Calculated properties

Formula	Space group	Case	Functional	Remark	Result	observed
HgCd$_{3}$Se$_{3}$S	Amm2	-	WC	-	E$_{f}$ -0.48 eV atom⁻¹	-
monoclinic O8 S1 Se1 Te2	Cm	-	DFT-HSE06	-	calculated electronic band gap 4.15 eV	-
Au2Sn	I4/mmm	(001) surface, 12.7 Å film	r2SCAN+SOC	-	density of electronic states g(E) within roughly 0.2 eV on either side of the Fermi level 0.356 states/eV per atom	-
Hf2ZrTaS8	C2/m	-	rVV10	-	density of electronic states g(E) within roughly 0.4 eV on either side of the Fermi level 0.326 states/eV per atom; G$_{VRH}$ 26.55 GPa; polycrystalline Young's modulus (Hill) 65.67 GPa; polycrystalline Poisson's ratio ν (Hill average) 0.237	-
SrIn2O4	Fd-3m	N substituting for O, 1 in 16	SCAN+rVV10	-	total magnetization of the cell 1 μB; maximum atom-resolved spin moment 0.579 μB	-
RbMoPO5Cl	P4/nmm, No. 129	-	SOGGA	-	maximum atom-resolved spin moment 0.831 μB	ordered moment 0.53 μB (for Mo, 1.5 K, neutron powder diffraction)
Be$_{2}$CuGaTe$_{4}$	No. 121	Sb-on-Te substitution, 1 in 16	DFT-PBEsol	-	substitution energy E$_{sub}$ 1.06 eV	-
Pt$_{4}$Rh(10$\bar{1}$1) slab	R$\bar{3}$m	9.5 Å thick film	r2SCAN+SOC	-	density of electronic states g(E) within roughly 0.2 eV on either side of the Fermi level 1.608 states/eV per atom	-
GaInSSe(100) slab	Pmn2$_{1}$	7.7 Å thick film	DFT-PBEsol	-	average nearest-neighbor distance ⟨d$_{NN}$⟩ 2.410 Å; slab thickness d between the centres of the outermost atoms 6.460 Å; separation of the closest pair of atoms 2.288 Å	-
Ag5Cu4	Fmmm	(010) surface, 8.1 Å film	DFT-r2SCAN	-	average nearest-neighbor distance ⟨d$_{NN}$⟩ 2.611 Å; slab thickness d between the centres of the outermost atoms 6.174 Å; separation of the closest pair of atoms 2.380 Å	-
K2In2AsP	P-1	-	DFT (LDA)	doubtful: it includes the strain energy of another functional's geometry	E$_{f}$ -0.42 eV atom⁻¹	-
FeRh4	I4/mmm	-	PBEsol+DMFT	not the ground state	largest long-lived d-shell local moment in the paramagnetic state 2.349 μB; maximum equal-time d-shell moment 2.716 μB	-
MnIn	P4/mmm	-	HISS	doubtful	mean atomic volume 20.6 Å^3/atom	-
Li10CuAgO8	C2/m	-	N12-SX	doubtful: it includes the strain energy of another functional's geometry	ΔH$_{mix}$ relative to Li$_{5}$CuO$_{4}$ (C2/m) and Li$_{5}$AgO$_{4}$ (C2/m) 3.063 meV atom⁻¹	-
Cu$_{7}$Ag$_{3}$(110) slab	Pmmm	4.0 Å thick film	DFT-PBEsol	doubtful	density of electronic states g(E) within roughly 0.2 eV on either side of the Fermi level 0.276 states/eV per atom	-
In$_{7}$NAs$_{6}$	R3m	neutral missing In atom (site 1 of 7), 42-atom supercell	DFT-r2SCAN	-	largest displacement magnitude among host-lattice atoms 0.357 Å	-